Compound & Space group & System & Theory & Remark & Result & experiment \\
\hline
HfNi12Ga3 intermetallic & P4/mmm, no. 123 & (001) in-plane biaxial strain of +1% & PET-OMat-S (machine-learned potential) & - & atomic volume 11.9 A^3/atom & - \\
FeSi-type OsSi & P213 & - & PBEsol & - & atomic volume 13.3 A^3/atom & volume 13.22 Å³/atom (diffraction) \\
MgSiO3 & C2/m, no. 12 & ε_[010] = +2.25%, uniaxial & PBE & - & maximum distance from O to its first-shell neighbors 1.731 Å; mean lateral strain ε_lat -0.644 % & - \\
Hf2S2SeTe & P3m1, no. 156 & - & rev-vdW-DF2 & - & volumetric mass density 7.097 g/cm³; nearest-neighbor distance averaged over all atoms 2.636 Å; length of lattice vector a 3.616 Å; lattice constant c 12.97 Å; mean distance between the hafnium site and the 6 closest atoms 2.681 Å & - \\
Ba2ScGaO4F2 & I4/mmm & +1% biaxial strain in the (110) plane, other dimensions held & LDA & - & strain energy 2.182 meV/atom; ⟨σ∥⟩ (tension positive) 3.006 GPa & - \\
Ba3B2As4 & P2_12_12_1, no. 19 & - & PBE0@PBE & - & calculated minimum direct band gap 2.683 eV & - \\
CuSn2ZnO4 (copper tin zinc oxide) & Imm2, no. 44 & under an applied pressure of 3 GPa & LDA & - & magnetization M 0.00 μ_B/atom & - \\
Fe2PtCo intermetallic & I4/mmm, no. 139 & same cell size and shape as Fe2PtPd & PBEsol & - & nearest-neighbor distance averaged over all atoms 2.648 Å; mean distance between the cobalt site and the 12 closest atoms 2.658 Å & - \\
FeCr2S4 (iron chromium sulfide) & Fd-3m, no. 227 & - & HSE06 & - & magnetization M 0.29 μ_B/atom & saturation moment per atom 0.227 μB (spinel) \\
WTaCN & Pmm2, no. 25 & - & MACE-MPA-0 (machine-learned potential) & - & lowest optical-branch frequency at the BZ center (negative for an imaginary mode) 65.83 cm⁻¹ & - \\
MnFeCo2Ni4 intermetallic & Pmm2, no. 25 & - & PBE & - & electronic density of states near the Fermi level (within about 0.2 eV) 1.035 states/eV per atom; spin polarization near the Fermi level -1.65 %; largest atomic spin magnetic moment 2.728 Bohr magnetons & - \\
SbP4TaO10 & Pc & -0.5% biaxial strain in the (010) plane & r²SCAN+D3(BJ)-ATM & - & calculated minimum direct band gap 1.889 eV & - \\
N-phase NbNaO3 & - & - & r2SCAN & - & atomic volume 12.0 A^3/atom & volume 11.93 Å³/atom (84 K, diffraction) \\
RhNiAl2 intermetallic & P4/mmm, no. 123 & ε_[001] = -1.2%, uniaxial & PBE & without LO-TO splitting & highest-frequency Γ mode without LO–TO splitting 393 cm⁻¹ & - \\
Mo2Ni intermetallic & Fm-3m, no. 225 & - & EAM (force field) & doubtful: the cell is unstable against strain in DFT & Hill shear modulus 36.30 GPa; aggregate Young's modulus Y (VRH) 100.6 GPa; elastic tensor component C11 204.9 GPa; elastic tensor component C12 118.6 GPa; elastic tensor component C44 32.31 GPa & - \\
rutile CrO2 & P4_2/mnm, no. 136 & (110) in-plane biaxial strain of -2.4% & PBEsol & - & electronic density of states near the Fermi level (within about 0.2 eV) 0.283 states/eV per atom; spin polarization near the Fermi level 99.84 %; largest atomic spin magnetic moment 1.989 Bohr magnetons; ⟨σ∥⟩ (tension positive) -17.51 GPa & - \\